DFT results

Task: estimate the PBE result for L12 MnPt3 (Pm-3m).
Answer: net spin moment 1.05 Bohr magnetons per atom
In experiments on it, the saturation moment per atom is 1.01 μB (Cu3Au type, 0 K, ordered state).

Q: What does r2SCAN give for cobalt platinum germanide (Co2PtGe) (Fm-3m)?
A: The net spin moment is 0.83 Bohr magnetons per atom.

Task: estimate the PBE+U result for barium manganese indium oxide (BaMnIn4O8) (Imm2).
Answer: net spin moment 0.36 Bohr magnetons per atom

Q: What does LDA (VWN) give for NiFe (Pmmn)?
A: The net spin moment is 1.52 Bohr magnetons per atom.
Measurements on NiFe (alloy, Fm-3m) find a saturation moment per atom of 1.64 μB (magnetic induction).

Task: estimate the PBEsol result for SmRh2InBi (I4mm).
Answer: net spin moment 1.19 Bohr magnetons per atom

Q: What does AM05+U give for magnesium manganese telluride (MgMnTe2) (P-4m2)?
A: The net spin moment is 0.00 Bohr magnetons per atom.

Task: estimate the PBEsol result for CoFe intermetallic (R-3m).
Answer: net spin moment 1.94 Bohr magnetons per atom
Experiment gives CoFe (CuZn type, Pm-3m) a saturation moment per atom of 2.35 μB (0 K, ordered state).

Q: What does PBEsol give for FePtPdNi (Pmmm)?
A: The net spin moment is 1.15 Bohr magnetons per atom.

Q: What does WC give for tantalum vanadium phosphide (TaVP2) (P4/mmm) (remark: not the ground state)?
A: The net spin moment is 0.25 Bohr magnetons per atom.

Task: estimate the RPBE result for MoCoZn2 intermetallic (P4/mmm) (shear strain of +4.5% between the [001] and [110] directions).
Answer: net spin moment 0.42 Bohr magnetons per atom

Task: estimate the SCAN result for tungsten chromium selenide (WCrSe6) (P4/mmm) (remark: doubtful).
Answer: net spin moment 0.27 Bohr magnetons per atom

Q: What does r2SCAN give for lithium iron chromium fluoride (Li2FeCrF7) (Imm2)?
A: The net spin moment is 0.09 Bohr magnetons per atom.

Q: What does r2SCAN give for manganese gallium aluminum boride (Mn4GaAlB4) (C2/m) (biaxially strained by +1.5% in the (010) plane)?
A: The net spin moment is 0.93 Bohr magnetons per atom.

Task: estimate the PBE+D3(BJ) result for MoVS2Se2 (P-6m2) (biaxially strained by +0.8% in the (0001) plane).
Answer: net spin moment 0.15 Bohr magnetons per atom

Task: estimate the vdW-DF result for molybdenum platinum selenide (MoPtSe4) (Cmmm).
Answer: net spin moment 0.12 Bohr magnetons per atom

Q: What does LDA (VWN) give for vanadium(IV) selenide (P-3m1) (remark: doubtful)?
A: The net spin moment is 0.00 Bohr magnetons per atom.